{"compound": "tetragonal Rb2MnPbS4", "space_group": "No. 121", "method": "DFT-r2SCAN", "remark": "not the ground state", "net spin moment [μB/atom]": 0.0}
{"compound": "tetragonal Co2HfSi2", "space_group": "No. 139", "system": "(100)-plane biaxial strain: +0.75%", "method": "r2SCAN+rVV10", "volume [Å^3/atom]": 13}
{"compound": "WP2", "space_group": "C2/m", "method": "r2SCAN+SOC", "electronic DOS in a window of about ±0.2 eV centered on the Fermi energy [states/eV per atom]": 0.266}
{"compound": "orthorhombic Ta2MoSi6", "space_group": "No. 21", "method": "PET-OMAD-S (machine-learned potential)", "Hill-averaged shear modulus G_H [GPa]": 125.4, "Young's modulus E in the Hill approximation [GPa]": 306.6, "Poisson's ratio (Voigt–Reuss–Hill average)": 0.223, "polycrystalline P-wave velocity [km s⁻¹]": 6.515, "polycrystalline shear wave velocity [km s⁻¹]": 3.892, "Debye temperature derived from elastic moduli [K]": 532.6}
{"compound": "monoclinic CsSnCl2Br", "space_group": "No. 8", "method": "DFT-PBEsol", "density [g cm⁻³]": 3.730, "mean nearest-neighbor separation [Å]": 2.895, "lattice parameter a [Å]": 7.816, "b [Å]": 7.815, "c [Å]": 5.872, "conventional unit cell angle β [°]": 92.46}
{"compound": "monoclinic BiSeBr", "space_group": "No. 11", "method": "rVV10", "volume [Å^3/atom]": 33}
{"compound": "CuHg2GaTe2S2", "space_group": "P1", "method": "DFT-HSE06", "average electron effective mass [m₀]": 0.08}
{"compound": "trigonal Rh3P3I5F", "space_group": "No. 157", "method": "r2SCAN+D3(BJ)", "volume [Å^3/atom]": 24}
{"compound": "cubic In4BiSb3", "space_group": "No. 215", "system": "uniaxial [001] strain of +2.4%, laterally clamped", "method": "optB88-vdW", "strain energy [meV/atom]": 3.005, "uniaxial stress (tension positive) [GPa]": 1.084}
{"compound": "Hg2Cd4SeTe5", "space_group": "P3m1", "method": "DFT-r2SCAN", "frequency of the lowest Γ-point optical mode (negative values denote imaginary frequencies) [1/cm]": 15.43, "lattice thermal conductivity at 300 K, averaged over x, y and z [W/mK]": 1.339, "average lattice thermal conductivity of the isotopically pure crystal at 300 K [W/mK]": 1.347}
{"compound": "rhombohedral CsScSSe", "space_group": "No. 160", "method": "BLYP", "volume [Å^3/atom]": 30}
{"compound": "tetragonal Ir4PtAl5", "space_group": "No. 123", "method": "rSCAN", "remark": "doubtful: it includes the strain energy of another functional's geometry", "formation energy [eV/atom]": -1.0}
{"compound": "monoclinic Cd4ZnHgSe6", "space_group": "No. 8", "method": "Stillinger-Weber (force field)", "Hill-averaged shear modulus G_H [GPa]": 28.91, "Young's modulus E in the Hill approximation [GPa]": 73.94, "highest phonon frequency at q = 0 for the cell used in the calculation [1/cm]": 299.8, "Cd2HgSe3–Cd2ZnSe3 mixing energy (P3m1 endmembers as reference) [meV/atom]": 0.005, "Poisson's ratio (Voigt–Reuss–Hill average)": 0.279, "polycrystalline P-wave velocity [km s⁻¹]": 3.922}
{"compound": "monoclinic Zr2FeGe", "space_group": "No. 11", "method": "DFT-PBEsol", "Debye temperature derived from elastic moduli [K]": 344.6}
{"compound": "trigonal B6P2AsSb3", "space_group": "No. 156", "method": "PET-OMat-S (machine-learned potential)", "frequency of the lowest Γ-point optical mode (negative values denote imaginary frequencies) [1/cm]": 65.30, "lattice thermal conductivity at 300 K, averaged over x, y and z [W/mK]": 103.4, "300 K lattice thermal conductivity (LTC) transverse to the c axis [W/mK]": 136.7, "c-axis lattice thermal conductivity at 300 K [W/mK]": 36.70, "average lattice thermal conductivity of the isotopically pure crystal at 300 K [W/mK]": 120.0}
{"compound": "pyrite-type PbO2", "space_group": "Pa-3", "system": "+1.5% shear strain between [110] and [001]", "method": "DFT-PBEsol", "remark": "without LO-TO splitting", "highest-frequency Γ mode without LO–TO splitting [1/cm]": 537, "measured": "unstrained PbO2 (P42/mnm): highest zone-centre phonon = 653 cm⁻¹ (Raman)"}
{"compound": "tetragonal Ti2IrAg", "space_group": "No. 123", "method": "DFT-HSE06", "Debye temperature derived from elastic moduli [K]": 341.1}
{"compound": "monoclinic Cu2CdSiS3Se", "space_group": "No. 8", "method": "DFT-HSE06", "theoretical E_g (direct) [eV]": 2.091, "hole effective mass m_h* harmonically averaged over directions [m₀]": 0.487}
{"compound": "tetragonal Be2CuAlTe4", "space_group": "No. 121", "system": "1.5 GPa", "method": "HISS", "theoretical bandgap energy [eV]": 2.6}
{"compound": "trigonal ordered Sc0.5Ga0.5N", "space_group": "No. 156", "system": "under uniaxial strain of -1.5% in the [1-100] direction", "method": "DFT-HSE06", "theoretical bandgap energy [eV]": 3.5}
{"compound": "tetragonal TiGeO4", "space_group": "No. 88", "method": "B3PW91", "theoretical bandgap energy [eV]": 4.6}
{"compound": "cubic K4Ba4AsP3", "space_group": "No. 215", "method": "DFT-r2SCAN", "density [g cm⁻³]": 3.202, "mean nearest-neighbor separation [Å]": 3.318, "lattice parameter a [Å]": 7.680, "average distance d_avg from P to the 8 nearest atoms [Å]": 3.318, "average distance d_avg from As to the 8 nearest atoms [Å]": 3.349}
{"compound": "tetragonal Sc3FeRh2", "space_group": "No. 123", "method": "vdW-DF2", "net spin moment [μB/atom]": 0.0}
{"compound": "SrCaO2", "space_group": "Pnma", "method": "DFT (LDA)", "theoretical bandgap energy [eV]": 3.0}
{"compound": "cubic MnSi2", "space_group": "No. 225", "method": "DFT-r2SCAN", "remark": "without LO-TO splitting", "highest-frequency Γ mode without LO–TO splitting [1/cm]": 350}
{"compound": "triclinic Ga4Se2Te3S", "space_group": "No. 1", "method": "DFT-PBEsol", "formation energy [eV/atom]": -0.4}
{"compound": "SiN2", "space_group": "Pa-3", "system": "+2.4% biaxial strain in the (001) plane, other dimensions held", "method": "DFT-PBEsol", "frequency of the lowest Γ-point optical mode (negative values denote imaginary frequencies) [1/cm]": 381.1, "mean clamped-ion dielectric constant": 5.750, "static refractive index n(0) averaged over directions": 2.398}
{"compound": "tetragonal Be2GeSiP4", "space_group": "No. 82", "method": "PET-OMat-S (machine-learned potential)", "bulk elastic modulus [GPa]": 87}
{"compound": "marcasite-type FeSe2", "space_group": "Pnnm", "system": "at 4 GPa", "method": "TM", "volume [Å^3/atom]": 16, "measured": "FeSe2 (Pnnm) at ambient pressure: volume = 16.61 Å³/atom (diffraction)"}
{"compound": "cubic MgZrAuAg", "space_group": "No. 216", "method": "DFT-PBEsol", "remark": "without LO-TO splitting", "highest-frequency Γ mode without LO–TO splitting [1/cm]": 242}
{"compound": "tetragonal NiSi", "space_group": "No. 129", "method": "SevenNet-l3i5 (machine-learned potential)", "frequency of the lowest Γ-point optical mode (negative values denote imaginary frequencies) [1/cm]": 169.5}
{"compound": "tetragonal ordered In0.5Ga0.5Bi", "space_group": "No. 115", "method": "DFT (LDA)", "volume [Å^3/atom]": 34}